Calculations on TlSe-type InGaSe2 (I4/mcm) with DFT (r2SCAN) yield a cell parameter a of 8.230 Å, a lattice constant c of 6.096 Å, a density of 5.510 g/cm3, a mean NN distance of 2.573 Å and a smallest interatomic separation of 2.415 Å. In the lab, it shows a = 8.051, c = 6.317 Å (X-ray diffraction). With DFT (r2SCAN), we obtain for Zr6NO (R-3) a cell parameter a of 5.657 Å and a lattice constant c of 15.70 Å. Calculations on S substituting for As in As2Te3 (P-1) (1 in 18) with r²SCAN+D3(BJ) yield a cell parameter a of 4.077 Å, a cell length b of 4.039 Å, a lattice constant c of 10.10 Å, an average distance from the dopant site to its 6 nearest neighbors of 3.063 Å and a ΔV_atom/V_atom of 0.118 %. Calculations on a Sc-for-Cu substitution in Al₂CuO₄ (Fd-3m, #227) (sublattice concentration 1/4) with DFT (PBEsol) yield a cell parameter a of 8.133 Å, an average distance from the dopant site to its 4 nearest neighbors of 1.963 Å and a ΔV_atom/V_atom of 1.993 %. Calculations on Sn₂Ge₃SiN₈ (R3m, #160) with DFT (r2SCAN) yield a cell parameter a of 5.945 Å and a lattice constant c of 14.74 Å. With hybrid DFT (HSE06), we obtain for a sheet of WSTe a cell parameter a of 3.341 Å, a cell length b of 5.740 Å and a thickness d from the bottommost to the topmost atom of 3.685 Å. With DFT (r2SCAN), we obtain for a Se-for-P substitution in Ga₆N₃P₂As (C222, #21) (sublattice concentration 1/4) a cell parameter a of 5.068 Å, a cell length b of 14.93 Å, a lattice constant c of 5.049 Å, an average distance from the dopant site to its 4 nearest neighbors of 2.474 Å and a ΔV_atom/V_atom of 2.138 %. With DFT (r2SCAN), we obtain for a N-for-C substitution in InNi₃C (R-3m, #166) (sublattice concentration 1/7) a cell parameter a of 5.429 Å, a lattice constant c of 6.644 Å, an average distance from the dopant site to its 6 nearest neighbors of 1.926 Å and a ΔV_atom/V_atom of 0.036 %. Calculations on a Nb-for-Np substitution in NpSi₂ (C2/c, #15) (sublattice concentration 1/8) with DFT (PBEsol) yield a cell parameter a of 5.423 Å, a cell length b of 5.418 Å, a lattice constant c of 7.524 Å, an average distance from the dopant site to its 12 nearest neighbors of 2.933 Å and a ΔV_atom/V_atom of -2.172 %. Calculations on a Ga-for-Si substitution (site 2 of 2) in Ti₅Si₄ (P4₁2₁2, #92) (sublattice concentration 1/16) with DFT (r2SCAN) yield a cell parameter a of 6.701 Å, a lattice constant c of 12.16 Å, an average distance from the dopant site to its 9 nearest neighbors of 2.679 Å and a ΔV_atom/V_atom of 0.542 %. With DFT (r2SCAN), we obtain for Zn substituting for Ni in Ni2GaSi (P4/mmm) (1 in 16) a cell parameter a of 2.813 Å, a lattice constant c of 5.867 Å, an average distance from the dopant site to its 13 nearest neighbors of 2.631 Å and a ΔV_atom/V_atom of 1.731 %. With DFT (r2SCAN), we obtain for a Pb-for-Ge substitution in argutite (GeO₂) (sublattice concentration 1/8) a cell parameter a of 4.495 Å, a lattice constant c of 2.932 Å, an average distance from the dopant site to its 6 nearest neighbors of 2.088 Å and a ΔV_atom/V_atom of 6.104 %. With DFT (r2SCAN), we obtain for Ir₃Ti₄ (R-3, #148) a cell parameter a of 11.60 Å, a lattice constant c of 5.365 Å, a density of 12.24 g/cm3, a mean NN distance of 2.673 Å and an average bond length from Ir to its 8 closest atoms of 2.686 Å. Calculations on TiTaSi (P31m) with DFT (r2SCAN) yield a cell parameter a of 6.766 Å and a lattice constant c of 3.551 Å. Calculations on Ru substituting for Fe in Zr2FePtSb2 (I-42d) (1 in 4) with DFT (r2SCAN) yield a cell parameter a of 6.278 Å, a lattice constant c of 12.46 Å, an average distance from the dopant site to its 8 nearest neighbors of 2.711 Å and a ΔV_atom/V_atom of 1.320 %. Calculations on an Al-for-In substitution in Ni3Sn-type InTi₃ (sublattice concentration 1/6) with DFT (r2SCAN) yield a cell parameter a of 5.874 Å, a lattice constant c of 4.751 Å, an average distance from the dopant site to its 12 nearest neighbors of 2.880 Å and a ΔV_atom/V_atom of -1.318 %. With DFT (r2SCAN), we obtain for a C-for-B substitution in ReB2-type WB₂ (sublattice concentration 1/16) a cell parameter a of 2.916 Å, a lattice constant c of 7.713 Å, an average distance from the dopant site to its 3 nearest neighbors of 1.752 Å and a ΔV_atom/V_atom of -0.918 %. With DFT (PBEsol), we obtain for AlMgIr₂ (P4/mmm, #123) a cell parameter a of 4.281 Å, a lattice constant c of 3.026 Å, a density of 13.05 g/cm3, a mean NN distance of 2.621 Å and an average bond length from Mg to its 8 closest atoms of 2.621 Å. Calculations on GaNa₄I₅ (C2/m, #12) with hybrid DFT (HSE06) yield a cell parameter a of 15.33 Å, a cell length b of 4.612 Å, a lattice constant c of 11.32 Å, a density of 3.796 g/cm3, a mean NN distance of 3.252 Å and a lattice angle β of the conventional cell of 119.5 degrees. Calculations on Cr substituting for Mg (4-fold site) in Mg3BN3 (P63/mmc) (1 in 18) with DFT (r2SCAN) yield a cell parameter a of 3.529 Å, a lattice constant c of 15.98 Å, an average distance from the dopant site to its 4 nearest neighbors of 2.129 Å and a ΔV_atom/V_atom of -0.070 %. With DFT (r2SCAN), we obtain for Bi₂Pt₂HfMg (Fdd2, #43) a cell parameter a of 9.163 Å, a cell length b of 9.163 Å and a lattice constant c of 12.98 Å. With hybrid DFT (HSE06), we obtain for CsNa2CuO2 (Fmmm) a cell parameter a of 6.505 Å, a cell length b of 6.508 Å, a density of 4.224 g/cm3, a mean NN distance of 2.251 Å and an average bond length from Cu to its 2 closest atoms of 1.806 Å. With DFT (r2SCAN), we obtain for ZnAlPS (R3m) a cell parameter a of 3.846 Å and a lattice constant c of 18.77 Å. Calculations on AgPd₅ (P4/mmm, #123) with DFT (r2SCAN) yield a cell parameter a of 2.775 Å and a lattice constant c of 11.91 Å.